Simulation summary

When InGaP₂ [P3m1, #156] is calculated with PBE0, the computed electronic band gap is 2.2 eV. Experiment gives InGaP2 (alloy, F-43m) a band gap of 1.9 eV (295 K). When BeTe₃ [P4̄2₁m, #113] is calculated with PBE, the atomic volume is 32 Å³ per atom. When Cd₃PSb [P3m1, #156] (at a pressure of 2 GPa) is calculated with PBE, the average DOS within approximately ±0.2 eV of the Fermi level is 0.264 states/eV per atom. When hexagonal Ta₂N [P3̄1m, #162] is calculated with MACE-MPA-0 (machine-learned potential), the heat of formation is -0.9 eV atom⁻¹. Experiment gives it a formation enthalpy of -270.7 kJ/mol (298.15 K, combustion bomb calorimetry). When ScTaSbP [P6̄m2, #187] (uniaxial strain ε = +2.4% along [11̄00]) is calculated with PBEsol, the average transverse strain is -0.814 %. When LaBi2O4Cl [P4/mmm] (+0.75% shear strain between [110] and [001]) is calculated with r2SCAN, the lowest ω_opt(Γ) (< 0 if imaginary) is 51.73 cm⁻¹. When MgRh₆P₄ [P6̄m2, #187] (+1% equibiaxial strain in (0001)) is calculated with PET-MAD-S 1.6 (machine-learned potential), the atomic volume is 14 Å³ per atom. When unstrained MgRh6P4 (P-6m2) is measured, the volume is 13.69 Å³/atom (diffraction). When TlNaCl₂ [P4/mmm, #123] is calculated with PET-OMat-S (machine-learned potential), the lowest ω_opt(Γ) (< 0 if imaginary) is 21.84 cm⁻¹. When HfSnO4 [Pmma] (-1.5% biaxial strain in the (100) plane) is calculated with PBEsol, the atomic volume is 20 Å³ per atom. When Al₃BP₃Sb [P3m1, #156] is calculated with PET-OMat-S (machine-learned potential), the atomic volume is 20 Å³ per atom. When Pb₂CdI₆ [P3m1, #156] is calculated with SevenNet-l3i5+D3(BJ) (machine-learned potential) (remark: without LO-TO splitting), the highest Γ-point phonon frequency is 129 cm⁻¹. We ran LDA on Ni₂GeSi [Pmc2₁, #26] (+2.4% equibiaxial strain in (001)) and found that its computed electronic band gap is 0.0 eV. When a sheet of NbSSe is calculated with PBE, the average DOS within approximately ±0.2 eV of the Fermi level is 0.938 states/eV per atom. We ran SCAN on AuAlAsI [R3m, #160] and found that its electron effective mass is 0.15 m₀. We ran PET-OMat-S+D3(BJ) (machine-learned potential) on villiaumite (NaF) (-2% equibiaxial strain in (111)) and found that its E_strained − E_unstrained is 3.073 meV per atom and its average in-plane stress (σxx + σyy)/2 (tensile > 0) is -2.029 GPa. We ran PBE on Al [Fm3̄m, #225] and found that its average DOS within approximately ±0.2 eV of the Fermi level is 0.389 states/eV per atom, its mean Fermi velocity ⟨vF⟩ is 15.00 10⁵ m/s, its arithmetic mean of the Voigt and Reuss shear moduli is 32.18 GPa, its polycrystalline Young's modulus (Hill) is 84.94 GPa, its elastic constant C11 is 114.9 GPa and its elastic constant C12 is 60.32 GPa. As measured, it has a shear modulus of 26 GPa (bulk), a Young's modulus of 68.9 GPa (fcc), a C11 of 108.2 GPa (single crystal, 293 K, isothermal) and a C12 of 60.9 GPa (fcc, single crystal).